DFT results

Crystal & Symmetry & System & Functional & Remark & Result & measured \\
\hline
ZrTiAg & I4mm & +2% uniaxial strain along [100] & TM & - & density of states within about 0.2 eV of the Fermi level 0.596 states/eV per atom; mean Fermi velocity 3.413 10⁵ m/s; energy relative to the unstrained cell 2.163 meV/atom; uniaxial stress, positive in tension 2.003 GPa & - \\
SrAg$_{2}$In & F$\bar{4}$3m & - & LDA & doubtful & mean Fermi velocity 6.080 10⁵ m/s & - \\
Ag$_{2}$NiAl$_{3}$ & P4/mmm & - & HSE12s & - & volume 15 Å³/atom & - \\
Rb$_{2}$TlGaSe$_{6}$ & Cm & on the lattice of K2TlGaSe6 & optB88-vdW & doubtful: the gap is so narrow that the bands may be crossed or inverted & calculated smallest direct gap 0.267 eV & - \\
Sc6Ga2C & Fm-3m & - & BLYP & doubtful: it includes the strain energy of another functional's geometry & formation energy -0.6 eV/atom & - \\
RbCd$_{4}$P$_{2}$As & R$\bar{3}$m & +1.5% biaxial strain in the (0001) plane, other dimensions held & LDA & - & calculated band gap 0.0 eV & - \\
ordered Zr$_{0.5}$Ti$_{0.5}$TaSi & P4mm & - & PBEsol & - & density of states within about 0.4 eV of the Fermi level 0.491 states/eV per atom; highest zone-centre vibration of the computed cell 392.1 cm⁻¹; energy of mixing from ZrTaSi and TiTaSi in the P4/nmm structure 14.14 meV/atom & - \\
RbBTiO$_{4}$ & F$\bar{4}$3m & - & PBEsol & - & bulk modulus 126 GPa & - \\
Sc$_{6}$Bi$_{2}$SbS$_{3}$ & C2/m & +0.8% uniaxial strain along [010] & HSE06 & - & calculated band gap 0.0 eV & - \\
Li$_{6}$OTe$_{2}$ & P$\bar{3}$m1 & - & DD-RSH-CAM & - & calculated band gap 2.8 eV & - \\
CsRbTe & F$\bar{4}$3m & - & r2SCAN & - & lattice constant a 8.776 Å; density 3.399 g/cm³; mean distance to the nearest neighbour 3.800 Å; mean distance from Rb to its 4 nearest neighbours 3.800 Å & - \\
SrCaMgS$_{3}$ & C2/c & - & r2SCAN & - & lowest optical phonon at the zone centre (negative if imaginary) -81.62 cm⁻¹ & - \\
ordered Cd$_{0.2}$Hg$_{0.8}$Se$_{0.6}$Te$_{0.4}$ & Imm2 & - & r²SCAN+rVV10 & - & formation energy -0.3 eV/atom & - \\
Fe2Co & P-3m1 & +1.5% biaxial strain in the (0001) plane & r2SCAN & without LO-TO splitting & highest zone-center phonon 304 cm-1 & - \\
Y$_{3}$ScPt$_{4}$Sb$_{4}$ & P$\bar{4}$3m & - & PBEsol & - & volume 23 Å³/atom & - \\
ordered Ni$_{2}$Sn$_{0.5}$Si$_{0.5}$O$_{4}$ & F$\bar{4}$3m & - & r2SCAN & - & electron effective mass 0.35 m_e & - \\
LuScTi$_{4}$Co$_{6}$ & I4/mmm & at 5 GPa & MACE-MPA-0 (machine-learned potential) & - & volume 14 Å³/atom & - \\
ScGaAl2N4 & Cmmm & +1.5% uniaxial strain along [100] & PET-OMAD-S (machine-learned potential) & without LO-TO splitting & highest zone-center phonon 733 cm-1 & - \\
ordered Ga$_{0.5}$Al$_{0.5}$BP$_{2}$ & Pm & -0.8% biaxial strain in the (100) plane & MACE-MPA-0 (machine-learned potential) & without LO-TO splitting & highest zone-center phonon 536 cm-1 & - \\
TaVN$_{2}$ & P$\bar{6}$ & - & PET-OMat-S (machine-learned potential) & - & lowest optical phonon at the zone centre (negative if imaginary) 168.2 cm⁻¹ & - \\
SrTa$_{2}$S$_{5}$O & Cm & +1% uniaxial strain along [001] & r2SCAN & without LO-TO splitting & highest zone-center phonon 554 cm-1 & - \\
Pb$_{2}$TaO$_{4}$ & I4/mmm & at 2 GPa & r2SCAN & - & lowest optical phonon at the zone centre (negative if imaginary) -31.48 cm⁻¹ & - \\
ordered Hf$_{0.5}$Zr$_{0.5}$Ni$_{2}$B$_{2}$ & Cmmm & - & OFR2 & doubtful: it includes the strain energy of another functional's geometry & energy of mixing from HfNi2B2 and ZrNi2B2 in the I4/mmm structure 0.675 meV/atom & - \\
SrZn2Ga & R-3m & - & r2SCAN & - & density of states within about 0.2 eV of the Fermi level 0.470 states/eV per atom; mean Fermi velocity 6.571 10⁵ m/s; shear modulus (Hill average) 23.45 GPa; Young's modulus (Hill average) 60.39 GPa; Poisson's ratio (Hill average) 0.288; longitudinal speed of sound in a polycrystal 3.863 km/s & - \\
ordered Sr$_{0.75}$Ca$_{0.25}$O & Cmmm & - & r2SCAN & - & lattice constant a 7.180 Å; lattice constant b 10.14 Å; lattice constant c 3.587 Å; density 4.663 g/cm³; mean distance to the nearest neighbour 2.512 Å & - \\
La$_{2}$PtRhP$_{2}$ & P$\bar{6}$m2 & - & SevenNet-l3i5 (machine-learned potential) & - & formation energy -1.3 eV/atom & - \\
Pt & Fm-3m & +1% uniaxial strain along [111] & r2SCAN & - & resistivity times mean free path, ρλ (in the basal plane) 3.484 10⁻¹⁶ Ω m²; resistivity times mean free path, ρλ (along c) 3.749 10⁻¹⁶ Ω m²; energy relative to the unstrained cell 0.705 meV/atom; uniaxial stress, positive in tension 1.659 GPa & - \\
Ge3S4Te2 & P-3m1 & - & HSE06 & doubtful: it includes the strain energy of another functional's geometry & formation energy 0.0 eV/atom & - \\
In2Ga3NAs4 & R3m & - & r2SCAN & - & lowest optical phonon at the zone centre (negative if imaginary) 36.91 cm⁻¹ & - \\
Na$_{4}$AuHCl$_{2}$ & P2/m & - & HSE06 & without LO-TO splitting & highest zone-center phonon 462 cm-1 & - \\
Ag$_{2}$TeI$_{4}$ & I4/m & - & r2SCAN & doubtful & hole mass (harmonic mean over directions) 1.418 m_e & - \\
magnesium aluminate spinel & Fd$\bar{3}$m & +2.4% uniaxial strain along [111], other dimensions held & r²SCAN+D3(BJ) & without LO-TO splitting & highest zone-center phonon 758 cm-1 & unstrained MgAl2O4 (cubic spinel, Fd-3m): highest zone-centre phonon = 768 cm⁻¹ (single crystal, confocal Raman) \\